Crystal  Space group  System  Theory  Result  lab value
TiNbN2  P63/mmc  -  r²SCAN  density ρ 6.94 g cm⁻³; crystal binding energy relative to isolated atoms 6.76 eV per atom; density of states at the Fermi level 0.564 per eV per atom  -
Zr7Sc2N10  P63/mmc, hexagonal  species: HfO2 O2  r²SCAN  energy given off on taking up solid HfO2 0.12 eV per formula unit of HfO₂; HfO2 uptake by weight in the first reaction step 36.4 %; energy release (−ΔE) on reactive uptake of O2 8.33 eV per molecule; O2 uptake by weight in the first reaction step 1.7 %  -
LaLuO2  R-3m  -  r²SCAN  bulk modulus B_0 130 GPa  -
LiGdSn  P63mc  -  r²SCAN  computed VBM–CBM gap 0.00 eV  -
Mo2ZnLi2O8  R3, rhombohedral  -  HSE  computed VBM–CBM gap 5.69 eV  -
Yb  Fm-3m  -  r2SCAN, with the LDA for the positron  lifetime of delocalized positrons in the perfect lattice 224 ps  -
BeAl4B2O10  P21/c  interstitial He  r²SCAN  He binding energy (one added atom) -2.40 eV; ΔV on adding one He atom 5.8 Å³; change in total cell magnetisation on addition of one helium atom 0.00 μB  -
NbMoNi6  P-6m2  -  r²SCAN  average volume per atom 11.8 Å³ per atom  -
Cu2ScSi2  I4/mmm, tetragonal  -  r²SCAN  elastic shear modulus 75 GPa; modulus of elasticity in tension 189 GPa  -
Al2Se3  Cc, monoclinic  -  HSE  computed VBM–CBM gap 3.06 eV  band gap 3.1 eV
Be2Li2O3  P43212, tetragonal  V_O center  the study of a defect (r2SCAN, against HSE06's band edges)  defect formation energy E_f (E_F at midgap, most favorable chemical potentials) 0.95 eV  -
Ca5ZnO6  C2/m  -  HSE  computed VBM–CBM gap 5.15 eV  -
CuCd2ZnS4  I-42m  -  r²SCAN  average volume per atom 21.8 Å³ per atom  -
(10-13) Pt2NiSc3 surface  P-3m1, trigonal  spin polarization neglected  r²SCAN  surface formation energy 1.43 J m⁻²  -
In5Pd4Ir  Cmmm, orthorhombic  -  r²SCAN  formation enthalpy -0.48 eV per atom  -
(103) Al6TiSc2 surface  I41/amd, tetragonal  -  r²SCAN  surface formation energy 1.40 J m⁻²  -
Ir2K6O9  Pmmn, orthorhombic  -  r2SCANh  maximum local magnetic moment 0.67 μB; volume magnetization μ_0M 0.00 T; energy change from FM to the most stable non-FM ordering -3 meV per magnetic atom  -
InGaTe2  Pbca  -  r²SCAN  average volume per atom 34.7 Å³ per atom  -
Cu5S3  P63/mmc  -  r²SCAN  net spin moment 0.00 μB per atom  -
ordered Sr1.5Ca0.5Pt  C2/m, monoclinic  -  r²SCAN  net spin moment 0.00 μB per atom  -
(102) CuAu-I-type PtMn surface  -  -  r²SCAN  surface formation energy 2.07 J m⁻²  -
OsZrB  P-62m, hexagonal  -  r²SCAN  formation enthalpy -0.69 eV per atom  -
AlHfTe2  P-3m1  -  r²SCAN  elastic shear modulus 24 GPa; modulus of elasticity in tension 58 GPa  -
In3MgAs3Te  C2/m, monoclinic  -  r2SCAN+rVV10  γ (most stable face and termination) 0.34 J m⁻²; work function Φ for the most stable facet and termination 6.63 eV  -